Simulation summary

Experimentally, YAu2In (Fm-3m) has a volume of 20.47 Å³/atom (diffraction). DFT (r2SCAN) predicts that L21 YAu$_2$In has a mean atomic volume of 21.0 Å³ per atom.
HSE06@PBE gives trigonal HfZr$_2$O$_6$ (space group P$\bar{3}$m1, #164) (at 4 GPa) a theoretical electronic band gap of 5.45 eV.
r2SCAN+SOC predicts that tetragonal ThCu$_2$Si$_2$ (space group P4/nmm, #129) has a formation energy of -0.56 eV atom⁻¹.
MACE-MPA-0 (machine-learned potential) gives rhombohedral Mg$_2$Mn$_3$AlSe$_8$ (space group R$\bar{3}$m, #166) a formation energy of -0.73 eV atom⁻¹.